First-principles data

## SrHg2Al2 [Fmmm]
PET-OMAD-S (machine-learned potential) results
atomic volume: 22.9 Å³/atom

## LaScAg2F8 [I4/mmm, No. 139]
MS1 results
atomic volume: 14.6 Å³/atom

## Mn2Co3Tl [Cmmm, No. 65]
DFT-PBEsol results
atomic volume: 12.6 Å³/atom

## AlFeB2O6 [R-3, No. 148]
DFT (r2SCAN) results
remark: not the ground state
atomic volume: 8.5 Å³/atom

## Ge3Si6C [Cm, No. 8]
DFT-PBEsol results
atomic volume: 18.7 Å³/atom

## Mg2In2O5 [R3m], +3% uniaxial strain along [0001]
DFT-PBEsol results
atomic volume: 13.2 Å³/atom

## Ba3Ga3Ge2SbO14 [P321]
DFT (r2SCAN) results
atomic volume: 14.6 Å³/atom

## VFe3 [Pm-3m, No. 221], ε_[111] = +1%, uniaxial
DFT-PBEsol results
remark: doubtful
atomic volume: 10.8 Å³/atom

## CaAl2C2 [P-3m1, No. 164], (0001)-plane biaxial strain: -1.2%
DFT-PBEsol results
atomic volume: 12.6 Å³/atom

## Hf4CN3 [Cmmm, No. 65]
DFT (r2SCAN) results
atomic volume: 11.8 Å³/atom

## CaH2S2 [P-3m1]
PET-OMat-S+D3(BJ) (machine-learned potential) results
atomic volume: 18.4 Å³/atom

## Y3AsS2 [P-3m1, No. 164]
PET-OMat-S (machine-learned potential) results
atomic volume: 22.3 Å³/atom

## BaBi2O4 [C2/m, No. 12]
DFT (LDA) results
atomic volume: 17.8 Å³/atom

## ZrPt2 [Immm, No. 71]
DFT-PBEsol results
atomic volume: 17.1 Å³/atom

## Li2TaBiO6 [R3, No. 146], (0001)-plane biaxial strain: +0.5%
MACE-MPA-0 (machine-learned potential) results
atomic volume: 11.7 Å³/atom

## Rb2HgO2 [I4/mmm, No. 139], (110)-plane biaxial strain: -3%
DFT-PBEsol results
atomic volume: 23.1 Å³/atom
experimental value: unstrained Rb2HgO2 (I4/mmm): volume = 24.39 Å³/atom (diffraction)

## Pb5SSe2Te2 [I4mm, No. 107]
DFT (r2SCAN) results
atomic volume: 31.6 Å³/atom

## φ-AgIn2 [I4/mcm, No. 140]
vdW-DF-cx results
atomic volume: 22.0 Å³/atom
experimental value: volume = 22.17 Å³/atom (diffraction)

## Nb2Te [P4/nmm]
r2SCAN+D3(BJ) results
atomic volume: 21.4 Å³/atom

## LiAgO2 [Pmna, No. 53]
DFT (LDA) results
atomic volume: 11.0 Å³/atom

## Sn2Pb3Si3 [Cmm2, No. 35], (001)-plane biaxial strain: +1%
DFT (r2SCAN) results
atomic volume: 31.3 Å³/atom

## Mg2Cd3Se3Te2 [R3m, No. 160], ε_[0001] = -3.6%, uniaxial
DFT (r2SCAN) results
atomic volume: 30.0 Å³/atom

## CoNiO3 [R-3]
DFT (r2SCAN) results
atomic volume: 8.7 Å³/atom

## GaAl3N3P [Amm2, No. 38], pressurized to 6 GPa
r2SCAN+D3(BJ) results
atomic volume: 12.3 Å³/atom